* Cs$_{4}$Au$_{2}$SbP in Amm2, No. 38: r2SCAN formation energy -0.6 eV/atom
* In$_{2}$GaAlAs$_{4}$ in Cm, No. 8: evGW0@r²SCAN calculated smallest direct gap 1.034 eV
* Sr2MnO3 in Immm: rigid-ion Morse (force field) (remark: doubtful: it relaxed to a cell whose proportions differ from the given one's by over 8%) lowest optical phonon at the zone centre (negative if imaginary) -55.98 cm⁻¹
* Ga$_{5}$AlP$_{2}$As$_{4}$ in R3, No. 146, +3.6% uniaxial strain parallel to [1$\bar{1}$00]: SevenNet-0 (machine-learned potential) energy relative to the unstrained cell 7.260 meV/atom, uniaxial stress, positive in tension 2.848 GPa
* rock salt CdS, +1% equibiaxial strain in (110): LDA calculated band gap 0.0 eV [experiment: unstrained CdS (P63mc): band gap = 2.42 eV]
* MgNb$_{2}$O$_{6}$ in Amm2, No. 38: PBEsol shear modulus (Hill average) 17.05 GPa, Young's modulus (Hill average) 46.57 GPa, Poisson's ratio (Hill average) 0.366, longitudinal speed of sound in a polycrystal 4.933 km/s, transverse speed of sound in a polycrystal 2.268 km/s
* C$_{4}$O$_{6}$ in P2$_{1}$/c, No. 14, pressurized to 4 GPa: r²SCAN+D3(BJ) longest distance from O to its first shell of neighbours 1.382 Å, change in volume -14.18 %
* B$_{3}$N$_{2}$P in I$\bar{4}$m2, No. 119, -1.5% equibiaxial strain in (110): PBEsol lowest optical phonon at the zone centre (negative if imaginary) 348.6 cm⁻¹
* pyrite-type PtAs$_{2}$: PBEsol bulk modulus 156 GPa [experiment: bulk modulus = 224 GPa (cubic pyrite, powder, synchrotron X-ray diffraction in diamond anvil cell)]
* Ca$_{2}$BeN$_{2}$ in I4/mmm, No. 139: r2SCAN volume 14 Å³/atom
* Y$_{2}$RuCo$_{3}$ in R$\bar{3}$m, No. 166: WC density of states within about 0.2 eV of the Fermi level 1.233 states/eV per atom, spin polarisation near the Fermi level -37.47 %, largest spin moment on one atom 0.977 μB
* NaAu$_{2}$AlF$_{6}$ in R$\bar{3}$, No. 148: PET-MAD-S 1.6+D3(BJ) (machine-learned potential) formation energy -2.3 eV/atom
* MgIrPtZn in F$\bar{4}$3m, No. 216: PBEsol density of states within about 0.2 eV of the Fermi level 0.280 states/eV per atom, mean Fermi velocity 8.881 10⁵ m/s, shear modulus (Hill average) 78.37 GPa, Young's modulus (Hill average) 205.6 GPa, elastic constant C11 242.0 GPa, elastic constant C12 152.3 GPa
* V2Re in P-3m1: PBEsol lowest optical phonon at the zone centre (negative if imaginary) 227.0 cm⁻¹, resistivity from phonons at 300 K (in the basal plane) 5.895 μΩ cm, resistivity from phonons at 300 K (along c) 4.970 μΩ cm, electron-phonon coupling constant λ 0.214, electrons' mean free path at 300 K 15.49 nm
* Ru$_{5}$Ir in P$\bar{6}$2m, No. 189: PET-MAD-S 1.6 (machine-learned potential) elastic constant C44 130.8 GPa, Poisson's ratio (Hill average) 0.255, longitudinal speed of sound in a polycrystal 5.796 km/s, transverse speed of sound in a polycrystal 3.325 km/s, elastic Debye temperature 460.2 K
* ordered Rh$_{5}$Zn$_{0.5}$Cd$_{0.5}$ in I4/mmm, No. 139: r2SCAN volume 14 Å³/atom
* Cs2CaCdBr6 in Fm-3m: PBEsol (remark: without LO-TO splitting) highest zone-center phonon 204 cm-1
* Au$_{2}$In$_{2}$BiSb in P$\bar{4}$m2, No. 115, +2% equibiaxial strain in (001): HSE06 volume 26 Å³/atom
* Ag2CdI4 in I-42m, +1.2% biaxial strain in the (100) plane: HISS volume 40 Å³/atom
* ZrIr$_{5}$P in P4/mmm, No. 123: HSE06 (remark: without LO-TO splitting) highest zone-center phonon 358 cm-1
* AlB$_{6}$N$_{4}$P$_{3}$ in R3m, No. 160, -1.5% equibiaxial strain in (0001): r2SCAN (remark: without LO-TO splitting) highest zone-center phonon 1145 cm-1
* Ag4CaBi2 in R-3m: r2SCAN volume 23 Å³/atom
* ScGe$_{2}$SbTe$_{5}$ in Cm, No. 8: optB88-vdW volume 32 Å³/atom
* AlInGaBSb$_{3}$As in Pm, No. 6: r2SCAN volume 26 Å³/atom
* Li$_{3}$PO$_{4}$ in P$\bar{3}$m1, No. 164: rVV10 lowest optical phonon at the zone centre (negative if imaginary) 131.6 cm⁻¹
* SrMgAu$_{2}$In$_{2}$ in P$\bar{3}$m1, No. 164: optPBE-vdW calculated band gap 0.0 eV
* Cu$_{2}$InBSe$_{4}$ in I$\bar{4}$, No. 82: evGW0@r²SCAN calculated smallest direct gap 1.410 eV
* HfRh2Cu in Fm-3m: r2SCAN formation energy -0.6 eV/atom
* La$_{3}$FeIn in P4mm, No. 99: AM05 formation energy -0.2 eV/atom
* AuAsTe$_{4}$ in C2/m, No. 12, +1.5% uniaxial strain parallel to [100]: MACE-MPA-0 (machine-learned potential) (remark: without LO-TO splitting) highest zone-center phonon 140 cm-1
* YScIn$_{2}$N$_{4}$ in P4/mmm, No. 123: PBEsol formation energy -0.8 eV/atom
* Na7TaO6 in R3: PBEsol (remark: without LO-TO splitting) highest zone-center phonon 663 cm-1